Simulation summary

NbW (space group Pm-3m); PBEsol (remark: doubtful: it includes the strain energy of another functional's geometry); energy relative to the Cmmm order 9.103 meV/atom
GaLuO3 (space group R3), at the lattice parameters of GaScO3; LAK; theoretical smallest direct gap 4.802 eV
Ni2PI (space group P-6m2); PBE (remark: without LO-TO splitting); top optical phonon 299 cm-1
HfSnGe2O8 (space group Cmm2), -2.4% equibiaxial strain in (010); PBEsol; volume 10 Å³/atom
ordered Mg0.25Cd0.25Zn0.5O (space group Cm); PBEsol; volume 13 Å³/atom
Cs2Cu3FeO4 (space group Ibam); r2SCAN; largest spin moment on one atom 3.810 μB
PtPdNi2Ge4 (space group Pm), uniaxial [010] strain of -1.2%; PBEsol; longest distance from Pt to its first shell of neighbours 2.909 Å; mean transverse strain 0.483 %
Mg14AlSb (space group P-6m2), -3.6% equibiaxial strain in (10-10); BLYP (remark: doubtful); energy relative to the unstrained cell 11.99 meV/atom
Ta3Hf2C5 (space group C2/m), at the lattice parameters of Ta3Ti2C5; PBEsol; density of states within about 0.2 eV of the Fermi level 0.254 states/eV per atom
LaInO3 (space group P3m1); SevenNet-0 (machine-learned potential); volume 15 Å³/atom; vs measured: LaInO3 (Pnma): volume = 13.97 Å³/atom (295 K, diffraction)
K2Sb4S7 (space group C2/c); MS2; mean electron mass 0.67 m_e
HfTi3TaN5 (space group R3m); PBEsol; volume 10 Å³/atom
K2TaSbO6 (space group P4/mmm), uniaxial [110] strain of +1%; PBEsol; volume 13 Å³/atom
δ-TaN; PET-OMat-S (machine-learned potential) (remark: without LO-TO splitting); top optical phonon 392 cm-1
Co6Pd (space group C2/m), -1% equibiaxial strain in (100); PET-OMat-S (machine-learned potential); volume 11 Å³/atom
Ba2Pd4PBi3 (space group P4mm); PBE; density of states within about 0.2 eV of the Fermi level 0.567 states/eV per atom
GaB3N2P2 (space group P3m1); TPSS; hole mass (harmonic mean over directions) 0.394 m_e
CaAl2HfO6 (space group P4/mmm); MACE-MPA-0 (machine-learned potential); lowest optical phonon at the zone centre (negative if imaginary) -178.9 cm⁻¹
B2 WMo (space group Pm-3m), -1.5% uniaxial strain along [111]; PET-OMAD-S (machine-learned potential); energy relative to the unstrained cell 3.025 meV/atom; uniaxial stress, positive in tension -4.316 GPa
wurtzite SiC, -2% equibiaxial strain in (0001); PBEsol; energy relative to the unstrained cell 16.34 meV/atom; mean in-plane stress, positive in tension -13.05 GPa
ZrTa2C3 (space group P-3m1); optB88-vdW; density of states within about 0.2 eV of the Fermi level 0.296 states/eV per atom
Sr2BiNbO6 (space group P4/mmm), at the lattice parameters of Ba2BiNbO6; PBE; mean distance to the nearest neighbour 2.270 Å; mean distance from the Sr site to its 12 nearest neighbours 3.066 Å
HfSi2O6 (space group C222), -0.8% equibiaxial strain in (100); WC; theoretical smallest direct gap 5.437 eV
TaVSe5 (space group Pm); LDA; mean distance from the Se site to its first shell of neighbours 2.548 Å